| formula | symmetry | case | theory | remark | result | experiment |
|---|---|---|---|---|---|---|
| LaPd2Si2 | I4/mmm | -0.75% biaxial strain in the (001) plane | GGA-PBE | - | lattice parameter a 4.272 Å; length of lattice vector c 10.05 Å; ρ 7.388 g/cc; average nearest-neighbor distance 2.617 Å; shortest Si–neighbor distance in the first coordination shell 2.413 Å; largest Si–ligand distance in the first coordination shell 2.503 Å | unstrained LaPd2Si2 (ThCr2Si2-type tetragonal, I4/mmm): a = 4.284, c = 9.862 Å (powder X-ray diffraction) |
| Al4PAs3 | Amm2 | - | r²SCAN | - | minimum optical phonon frequency ω_min at the Γ point (imaginary modes negative) 79.88 1/cm; ⟨ε∞⟩ 7.977; direction-averaged n(0) 2.824 | - |
| zinc tin nitride | Pmc2_1 | - | GGA-PBEsol | doubtful: the gap is so narrow that the bands may be crossed or inverted | calculated energy band gap 0.1 eV | - |
| SnHfO4 | Cmmm | - | GGA-PBEsol | - | V/N 12 Å^3/atom | - |
| NbW2TiSe8 | Pmm2 | - | r2SCAN+rVV10 | - | ρ 7.344 g/cc; average nearest-neighbor distance 2.542 Å; lattice parameter a 3.376 Å; unit-cell edge length b 12.96 Å; length of lattice vector c 5.892 Å; average distance from the Ti site to its 6 nearest neighbors 2.565 Å | - |
| Th2CeO6 | Immm | ε = +1.6% along [001], all other strain components zero | r2SCAN+D4 | doubtful | conduction-band effective mass 6.86 m_0 | - |
| Nb5VN3 | Cm | (001)-plane biaxial strain: +0.75% | GGA-PBE | - | calculated energy band gap 0.0 eV | - |
| Ba2ZrPbO6 | P4/mmm | - | GGA-PBE | doubtful: it includes the strain energy of another functional's geometry | formation energy per atom -2.5 eV per atom | - |